Compound; Space group; System; Functional; Remark; Result; experiment
Pt3CoGe4; #6; +1.6% biaxial strain in the (010) plane, other dimensions held; PBE; -; "electronic density of states near the Fermi level (within about 0.2 eV) 0.387 states/eV per atom; strain energy Es 7.606 meV per atom; mean in-plane normal stress in the tension-positive convention 4.731 GPa"; -
SnAuMgLi; #216; -; PBEsol; doubtful; avg. Fermi velocity vF 7.901 10⁵ m/s; -
NbMo2WSe8; #187; -; PBEsol; -; electronic density of states near the Fermi level (within about 0.4 eV) 0.218 states/eV per atom; -
MoWS4; #187; +2.4% biaxial strain in the (0001) plane; GFN1-xTB (tight binding); doubtful: it relaxed to a cell whose proportions differ from the given one's by over 8%; V/N 18.0 Å3/atom; -
cobalt; #139; -; PBE; -; "electronic density of states near the Fermi level (within about 0.2 eV) 1.211 states/eV per atom; avg. Fermi velocity vF 3.684 10⁵ m/s; degree of spin polarisation around EF -76.46 %; max. atomic spin moment ms 1.751 μ_B"; Co (phase not stated): ordered moment = 1.71 μB (for Co, net of 3d and 4s parts, neutron diffraction)
InGa2As3; P63mc; -; PBE; -; bulk elastic modulus 55 GPa; -
hafnium germanate; #65; -0.8% biaxial strain in the (010) plane; MACE-MPA-0 (machine-learned potential); -; V/N 11.0 Å3/atom; unstrained HfGeO4 (I41/a): volume = 10.34 Å³/atom (diffraction)
InAg; #187; -; PBEsol; -; V/N 19.9 Å3/atom; -